First-principles data

* WReTe4 (P-6m2): rev-vdW-DF2 cell volume per atom 25.7 Å^3/atom
* AuHgPbP2 (Cm), -3.6% axial strain in the [001] direction: PET-OMat-S (machine-learned potential) cell volume per atom 23.2 Å^3/atom
* PbSb2O6-type CaSb2O6 (P-31m): CHGNet 0.3.0 (machine-learned potential) cell volume per atom 13.8 Å^3/atom; vs experimental value: volume 13.27 Å³/atom (294 K, diffraction)
* YScGa4N6 (Cm), (001)-plane biaxial strain: -1.2%: PBE cell volume per atom 12.9 Å^3/atom